1. Sn2Al2Ni7 in #187: vdW-DF (remark: doubtful: it includes the strain energy of another functional's geometry) E_form -0.18 eV per atom
2. Zn2Pb4SeTe5 in #6: PET-MAD-S 1.6 (machine-learned potential) lowest optical-branch frequency at the BZ center (negative for an imaginary mode) 10.36 cm-1
3. ZnMgSe2 in #156, +2.25% uniaxial strain along [11-20], other dimensions held: DFT-PBE ε(0) 9.4
4. AlInS3 in #194: DFT-PBEsol elastic stiffness coefficient c13 48.25 GPa, elastic stiffness coefficient c33 161.8 GPa, elastic stiffness coefficient c44 43.01 GPa, VRH Poisson's ratio 0.331, longitudinal sound velocity vl (polycrystalline) 5.757 km/s, vt (polycrystal) 2.895 km/s
5. AgNi4Co3 in #10: DFT-PBE average of the 12 shortest interatomic distances from the Ag site 2.580 Å
6. NbTa in #65: DFT-PBE volume per atom 18.3 A^3/atom
7. MoC (molybdenum monocarbide) in #194: DFT-PBE (remark: doubtful) mean Fermi speed 3.566 10⁵ m/s
8. Bi2O2Se in I4/mmm: DFT-PBE computed VBM–CBM gap 0.41 eV
9. GaInSe2, nanosheet, +0.8% uniaxial strain along a shortest lattice vector: DFT-PBE E_strained − E_unstrained 0.284 meV per atom, 2D uniaxial stress σ (positive in tension) 0.422 N/m
10. WTiO5 in #5, on the lattice of HfWO5: DFT (r2SCAN) mean nearest-neighbor separation 1.866 Å, average of the 6 shortest interatomic distances from the Ti site 2.031 Å
11. Nb2CS2, nanosheet, +3% uniaxial strain along a shortest lattice vector: DFT (LDA) mean nearest-neighbor separation 2.304 Å, thickness d from the bottommost to the topmost atom 5.567 Å, shortest S–neighbor distance in the first coordination shell 2.469 Å, largest S–ligand distance in the first coordination shell 2.484 Å, in-plane strain perpendicular to the loading direction -0.644 %
12. Sr2Na2CS in #174: HSE03 computed minimum direct band gap 0.427 eV
13. CsCl-type TiAu: MS2 density of states N(E) averaged over approximately EF ± 0.2 eV 0.747 states/eV per atom, mean Fermi speed 3.571 10⁵ m/s, spin polarization around the Fermi energy 13.40 %, maximum site-projected spin moment 0.657 Bohr magnetons [observed: TiAu (Pmma): ordered moment = 0.15 μB (for Ti, at 2 K, by neutron diffraction, on a polycrystal)]
14. MgH4O2Cl2 in C2/m, +1.12% shear strain between [001] and [010]: DFT-PBEsol computed VBM–CBM gap 5.20 eV
15. NbZrN2 in #187, +4.5% uniaxial strain along [11-20]: DFT-PBE lowest optical-branch frequency at the BZ center (negative for an imaginary mode) 131.7 cm-1
16. Nb2O5 (niobium pentoxide) in #25, +0.5% biaxial strain in the (010) plane: DFT-PBEsol largest Nb–ligand distance in the first coordination shell 2.285 Å, out-of-plane strain ε⊥ for the (010) orientation -0.319 %
17. SnS (tin monosulfide) in #64: DFT (LDA) direction-averaged hole mass mh (harmonic mean) 0.126 m_e [observed: SnS (orthorhombic, Pnma): hole mass = 0.95 m_e (density-of-states)]
18. Ti3HfSi8 in #38, -2% biaxial strain in the (100) plane: DFT-PBEsol volume per atom 14.1 A^3/atom
19. GaZn4MgOs2 in #166: PET-OMAD-S (machine-learned potential) lowest optical-branch frequency at the BZ center (negative for an imaginary mode) 46.27 cm-1
20. RuSe2 (ruthenium diselenide) in #58: DFT-PBEsol volume per atom 18.0 A^3/atom [observed: RuSe2 (Pa-3): volume = 17.42 Å³/atom (diffraction)]
21. Ni2Co3Si10 in #12, -3% uniaxial strain along [100]: DFT (LDA) volume per atom 12.1 A^3/atom
22. Na2HOI in #62: DFT-PBEsol arithmetic mean of the Voigt and Reuss shear moduli 5.18 GPa, VRH Young's modulus 13.59 GPa, VRH Poisson's ratio 0.311, longitudinal sound velocity vl (polycrystalline) 2.679 km/s, vt (polycrystal) 1.403 km/s
23. Li3Cd in Fm-3m, +1.5% uniaxial strain along [111], other dimensions held: PET-OMAD-S (machine-learned potential) E_strained − E_unstrained 0.576 meV per atom, uniaxial stress σ (positive in tension) 0.700 GPa
24. TaNbN2 in Ama2: DFT-PBE E − E(P-6m2 order, 25% unlike pairs) -0.067 meV per atom